DFT results

SrO, (001) film, about 13 Å thick by PBEsol => unit-cell edge length a 3.630 Å, nearest-neighbor distance averaged over all atoms 2.507 Å, distance between the outermost atomic planes 10.21 Å
HgInGaTe4 [#82], Cd incorporated on the In sublattice, 1 in 5 by r²SCAN => unit-cell edge length a 6.328 Å, c-axis lattice parameter 12.11 Å, mean distance between the dopant and its 4 nearest neighbours 2.827 Å, relative change in mean atomic volume -0.646 %
Ir by PBEsol => unit-cell edge length a 3.833 Å, mass density 22.67 g cm⁻³, nearest-neighbor distance averaged over all atoms 2.710 Å, average nearest-neighbor distance around Ir (CN = 12) 2.710 Å [measured: a = 3.84 Å, density = 22.4 g/cm³ (fcc, 293 K)]
InGa3N4 [#186], Zn incorporated on the Ga sublattice, 1 in 12 by r²SCAN => unit-cell edge length a 6.552 Å, c-axis lattice parameter 5.337 Å, mean distance between the dopant and its 4 nearest neighbours 2.016 Å, relative change in mean atomic volume 0.283 %
InGaSe2 [#156] by PBE+D3(BJ) => unit-cell edge length a 3.898 Å, c-axis lattice parameter 16.28 Å, mass density 5.310 g cm⁻³, nearest-neighbor distance averaged over all atoms 2.572 Å, mean spacing of neighbouring layers 8.141 Å
SnSi4C5 [#160], Ge incorporated on the Si sublattice (site 2 of 4), 1 in 12 by PBE => unit-cell edge length a 3.207 Å, c-axis lattice parameter 39.60 Å, mean distance between the dopant and its 4 nearest neighbours 2.017 Å, relative change in mean atomic volume 1.003 %
KCl, (110) surface slab, about 9 Å thick by PBE => unit-cell edge length a 4.492 Å, unit-cell parameter b 6.352 Å, nearest-neighbor distance averaged over all atoms 3.079 Å, distance between the outermost atomic planes 6.684 Å
GeSiN2O [#4] by PBEsol => unit-cell edge length a 5.370 Å, unit-cell parameter b 4.987 Å, c-axis lattice parameter 5.386 Å
orthorhombic SnS [#62] by rev-vdW-DF2 => unit-cell edge length a 11.34 Å, unit-cell parameter b 4.025 Å, c-axis lattice parameter 4.318 Å [measured: a = 11.4, b = 4.091, c = 4.21 Å (diffraction, on the paper's own axes)]
zinc-blende BeTe by PBEsol => unit-cell edge length a 5.612 Å, mass density 5.134 g cm⁻³, nearest-neighbor distance averaged over all atoms 2.430 Å, average nearest-neighbor distance around Te (CN = 4) 2.430 Å [measured: a = 5.626 Å (sphalerite, 298 K), density = 5.09 g/cm³]
SnSiGe2 [P-4m2] by r²SCAN => unit-cell edge length a 4.111 Å, c-axis lattice parameter 5.863 Å
In5PAs4 [#8] by r²SCAN => unit-cell edge length a 7.430 Å, unit-cell parameter b 4.291 Å, c-axis lattice parameter 17.68 Å